Calculated properties

[PBE] KClO₃ (space group P2₁3): cell volume per atom = 19.9 Å³ per atom; vs observed: KClO3 (P21/m): volume = 17.05 Å³/atom (diffraction)
[r2SCAN] ZrNi₂Be₄ (space group P4₂/mnm): cell volume per atom = 10.8 Å³ per atom
[r2SCAN+rVV10] AgRuF₆ (space group R3̄): cell volume per atom = 13.8 Å³ per atom
[r2SCAN+rVV10] Li3MnNH2 (space group P4/nmm): cell volume per atom = 9.3 Å³ per atom
[HSE06] Tl₂Hf₃O₇ (space group P2₁/m): cell volume per atom = 17.4 Å³ per atom
[PBE] thortveitite-type Mn₂V₂O₇: cell volume per atom = 12.6 Å³ per atom; vs observed: volume = 12.85 Å³/atom (diffraction)
[r2SCAN] GdFe4Si4 (space group P4/nmm): cell volume per atom = 13.0 Å³ per atom
[PBE] LiMgGe (space group P6̄2m): cell volume per atom = 17.7 Å³ per atom